Zn$_3$Cd$_2$SeTe$_4$ (#160), -1.6% uniaxial strain along [1-100] / PBEsol / average electron effective mass 0.07 m_e
cubic ZrPbO$_3$ / PBE / average volume per atom 14.6 Å³/atom [measured: ZrPbO3 (Pbam): volume = 14.25 Å³/atom (300 K, diffraction)]
InGaN2 (P-4m2), -2% biaxial strain in the (001) plane / PBE / average volume per atom 13.6 Å³/atom
CoRu (#12), +2.25% uniaxial strain along [010] / PBEsol / net spin moment 0.51 μB/atom
Ga$_2$In$_2$N$_3$As (#6), +1.5% uniaxial strain along [100] / SCAN / strain energy per atom 2.271 meV/atom / uniaxial stress σ (positive in tension) 3.200 GPa
AgMo (#65), -0.8% biaxial strain in the (100) plane / r2SCAN / cell parameter a 3.421 angstrom / lattice parameter b 4.037 angstrom / lattice constant c 4.675 angstrom / ρ 10.48 g cm⁻³ / average distance from each atom to its closest neighbor 2.646 angstrom / d$_{min}$(Mo–first shell) 2.646 angstrom
Al$_2$NP (#187) / rVV10 (remark: without LO-TO splitting) / highest phonon wavenumber at q = 0 (without LO–TO splitting) 728 cm-1
CuAgRbBr$_4$ (#129) / PBE / N(E) within ~0.4 eV of E$_F$ 0.219 states/eV per atom